First-principles data

## V2Pd (Fd-3m, No. 227)
r2SCAN meta-GGA results
energy of formation: -0.1 eV/atom

## TaGa2Al3 (P-4m2, No. 115)
r2SCAN+SOC results
volume: 17 Å³/atom

## BaPtAlSn2 (Imm2, No. 44), using the BaPtInSn2 cell parameters
DFT (PBEsol) results
density of states within about 0.2 eV of the Fermi level: 0.399 states/eV per atom

## In4N2PAs (Pmm2)
MACE-MPA-0 (machine-learned potential) results
volume: 21 Å³/atom

## Cs2PbClI3Br2 (Fmm2, No. 42)
r2SCAN meta-GGA results
mean distance from I to its nearest neighbour: 2.950 Å

## Co4AlSi3 (Im-3m)
PET-OMat-S (machine-learned potential) results
energy of formation: -0.5 eV/atom

## MgCd2CoO4 (R3m, No. 160)
r2SCAN meta-GGA results
remark: not the ground state
energy of formation: -1.5 eV/atom

## SiC (Pnnm), at 6 GPa
DFT (PBEsol) results
remark: without LO-TO splitting
top optical phonon: 980 cm-1
expt.: SiC (3C (zinc blende), F-43m) at ambient pressure: highest zone-centre phonon 797.5 cm⁻¹ (292 K, FTIR reflectance)

## Cu2InMnSe4 (I-42m, No. 121)
HSE12 results
computed band gap: 0.0 eV

## CaZnAl4 (F-43m, No. 216)
PET-OMAD-S (machine-learned potential) results
volume: 19 Å³/atom

## Ag2HgSnS4 (I-42m, No. 121), uniaxial [001] strain of +1%, laterally clamped
MACE-MPA-0 (machine-learned potential) results
remark: without LO-TO splitting
top optical phonon: 295 cm-1

## Cd7S2Se3Te2 (R3m)
HSEsol+SOC results
computed band gap: 0.4 eV